Compound & Space group & System & lab value & Functional & Remark & Result \\
\hline
hexagonal Cu$_2$SSe & P$\bar{6}$m2 & at 3 GPa & - & WC & - & near-Fermi-level density of states (DOS, window half-width ≈ 0.4 eV) 0.331 states/eV per atom \\
orthorhombic InBNSb & Pmm2 & - & - & r²SCAN+rVV10 & - & near-Fermi-level density of states (DOS, window half-width ≈ 0.2 eV) 0.224 states/eV per atom; ⟨v$_F$⟩ 7.810 10⁵ m/s \\
hexagonal TaNb$_3$N$_4$ & P$\bar{6}$m2 & - & - & MACE-MPA-0 (machine-learned potential) & - & C$_{44}$ 169.7 GPa \\
wurtzite AlN & P6$_3$mc & - & - & revPBE & - & lowest optical phonon frequency at Γ (imaginary shown as negative) 235.1 cm⁻¹ \\
Heusler MnCo$_2$Ge & - & - & - & DFT-PBEsol & - & θ$_D$ from the mean sound velocity 502.9 K \\
WMoS2Se2 & P-6m2 & +3% biaxial strain in the (0001) plane & - & GFN1-xTB (tight binding) & doubtful: it relaxed to a cell whose proportions differ from the given one's by over 8%; without LO-TO splitting & ω$_{max}$(Γ) 381 cm⁻¹ \\
monoclinic Ti$_4$NbN$_5$ & C2/m & (010) biaxial strain, ε = +2% & - & DFT-PBEsol & - & near-Fermi-level density of states (DOS, window half-width ≈ 0.2 eV) 0.431 states/eV per atom; strain energy 13.16 meV/atom; average in-plane normal stress (+ tensile, − compressive) 11.15 GPa \\
AlB2-type WB2 & P6/mmm & - & WB2 (P63/mmc): bulk modulus 349 GPa (powder, ultrasonic) & DFT-PBEsol & - & bulk modulus K 341 GPa \\
fcc Al & - & - & shear modulus 27 GPa (291 K), Young's modulus 68.9 GPa (fcc), C11 107 GPa (fcc, single crystal), C12 63 GPa (cubic, single crystal, 298 K) & revPBE+D3(BJ) & - & near-Fermi-level density of states (DOS, window half-width ≈ 0.2 eV) 0.364 states/eV per atom; ⟨v$_F$⟩ 14.84 10⁵ m/s; modulus of rigidity (Hill average) 48.63 GPa; modulus of elasticity (Hill average) 124.7 GPa; C$_{11}$ 152.9 GPa; C$_{12}$ 66.78 GPa \\
rhombohedral BeMg$_3$Hg$_3$Se$_7$ & R3m & lattice fixed to that of BeMg$_3$Hg$_3$S$_7$ & - & DFT (LDA) & - & effective mass of electrons 0.07 m₀ \\
orthorhombic In$_2$Al$_2$PBi$_3$ & Pmm2 & +1.5% [001]/[100] shear strain & - & DFT-PBE & - & strain energy 0.603 meV/atom; σ$_{shear}$ 0.391 GPa \\
rhombohedral Ni$_3$B & R$\bar{3}$c & - & Ni3B (Pnma): band gap 0 eV (a metal, no gap) & PW91 & - & theoretical bandgap 0.00 eV \\
W2MoSi6 & C222 & +1.6% biaxial strain in the (001) plane & - & DFT-PBE & - & V/N 13.9 Å3/atom \\
hexagonal W$_2$SSe$_3$ & P$\bar{6}$m2 & -1% [11$\bar{2}$0] uniaxial strain & - & PET-MAD-S 1.6+D3(BJ) (machine-learned potential) & - & strain energy 1.243 meV/atom; tension-positive uniaxial stress -1.997 GPa \\
SrPd2Ga2 & I4/mmm & - & - & DFT-r2SCAN & - & V/N 20.2 Å3/atom \\
trigonal TiO$_2$ & P3$_1$21 & +1% [0001] uniaxial strain & unstrained TiO2 (anatase, I41/amd): hole mass 0.8 m_e & DFT-PBE & doubtful & hole effective mass m$_h$* harmonically averaged over directions 1.702 m₀ \\
Ag2CuSn & Pm & - & - & DFT-PBE & - & E$_f$ 0.03 eV atom⁻¹ \\
BaSrF2I2 & R-3m & - & - & vdW-DF-C09 & - & hole effective mass m$_h$* harmonically averaged over directions 0.696 m₀ \\
tetragonal Cd$_4$HgTe$_5$ & I$\bar{4}$ & (001) biaxial strain, ε = -1% & - & Stillinger-Weber (force field) & - & strain energy 1.269 meV/atom; average in-plane normal stress (+ tensile, − compressive) -0.609 GPa \\
monoclinic Si$_2$CO$_6$ & C2 & at 6 GPa & - & DFT (LDA) & - & lattice parameter along the a axis 7.308 angstrom; b-axis lattice constant 4.677 angstrom; lattice parameter c 4.969 angstrom; crystal density 3.211 g cm⁻³; nearest-neighbor distance averaged over all atoms 1.472 angstrom; smallest first-neighbour distance of carbon 1.371 angstrom \\
PbTiN2 & R-3m & - & - & PET-OMat-S (machine-learned potential) & - & E$_f$ -0.43 eV atom⁻¹ \\
Ag2GaAlS4 & I-4 & +2.4% biaxial strain in the (001) plane & - & WC & - & V/N 21.2 Å3/atom \\
CuPt-ordered GaAlAs$_2$ & - & - & - & DFT-PBEsol & - & V/N 22.8 Å3/atom \\
trigonal In$_3$GaSe$_3$S & P3m1 & at 1 GPa & - & PET-OMAD-S+D3(BJ) (machine-learned potential) & - & lowest optical phonon frequency at Γ (imaginary shown as negative) 24.08 cm⁻¹ \\
Ba2ZrS4 & I4/mmm & -1% biaxial strain in the (001) plane & - & PET-OMAD-S (machine-learned potential) & - & V/N 26.7 Å3/atom \\
ScGe2SbS5 & P3m1 & - & - & DFT (LDA) & - & V/N 20.4 Å3/atom \\
orthorhombic Ga$_6$P$_5$As & Pmm2 & (100) biaxial strain, ε = +1.6% & - & MACE-MPA-0 (machine-learned potential) & - & strain energy 5.296 meV/atom; average in-plane normal stress (+ tensile, − compressive) 2.466 GPa \\
hexagonal Mn$_2$SeTe & P$\bar{6}$m2 & (0001) biaxial strain, ε = -0.8% & - & DFT-PBE & doubtful & near-Fermi-level density of states (DOS, window half-width ≈ 0.2 eV) 0.102 states/eV per atom \\
monoclinic Li$_2$AuAl$_3$O$_6$ & C2/m & - & - & SevenNet-l3i5 (machine-learned potential) & - & lowest optical phonon frequency at Γ (imaginary shown as negative) 85.22 cm⁻¹ \\
MoSSe & P3m1 & +1% biaxial strain in the (0001) plane & MoSSe (P3m1): optical gap 1.68 eV (film, 1 layer, photoluminescence) & GFN1-xTB (tight binding) & doubtful: it relaxed to a cell whose proportions differ from the given one's by over 8% & theoretical bandgap 0.06 eV \\
BaSnHf2O6 & P4/mmm & at 2 GPa & - & PET-OMat-S (machine-learned potential) & - & V/N 14.3 Å3/atom \\
antiperovskite Cr3GaN & Pm-3m & +1.5% uniaxial strain along [111] & - & DFT (LDA) & - & theoretical bandgap 0.00 eV \\